Calculated properties

Q: What does Stillinger-Weber (force field) give for rhombohedral Hg7Se6Te (space group R3m) (at p = 0.5 GPa)?
A: The lowest optical phonon frequency at Γ (imaginary shown as negative) is 18.16 cm^-1.

Q: What does GGA-PBEsol give for Li4Ag4Se3S (space group Cm)?
A: The direction-averaged hole mass m_h (harmonic mean) is 0.226 m0, the Voigt–Reuss–Hill shear modulus is 15.25 GPa, the Young's modulus (Voigt–Reuss–Hill average) is 41.19 GPa, the highest zone-center phonon frequency of the computed cell is 396.8 cm^-1, the formation energy referenced to the Pmn21 phases of LiAgS and LiAgSe is 1.130 meV per atom and the VRH Poisson's ratio is 0.350.

When unstrained AgAlTe2 (I-42d) is measured, the volume is 29.31 Å³/atom (diffraction).
Q: What does DFT-LDA give for orthorhombic silver aluminium telluride (space group Pmn21) (ε_biax = -0.8% in the (100) plane)?
A: The average volume per atom is 29.2 A^3/atom.

Task: estimate the r²SCAN+D3(BJ)-ATM result for rhombohedral Mo2SSe2Te (space group R3m) (ε_biax = -1.2% in the (0001) plane).
Answer: computed E_gap 0.77 eV

Q: What does WC give for Au4AgSn3 (space group Pmm2)?
A: The near-Fermi-level density of states (DOS, window half-width ≈ 0.2 eV) is 0.390 states/eV per atom.

Task: estimate the SOGGA result for orthorhombic In2PdLa (space group Cmcm).
Answer: computed E_gap 0.00 eV

Q: What does r²SCAN give for Mg2La2Pd (space group I4/mmm) (+1.5% biaxial strain in the (001) plane)?
A: The lowest optical phonon frequency at Γ (imaginary shown as negative) is 48.73 cm^-1.

Task: estimate the r²SCAN+SOC result for orthorhombic Mo2Hf2CN2 (space group Imm2).
Answer: formation enthalpy -0.82 eV/atom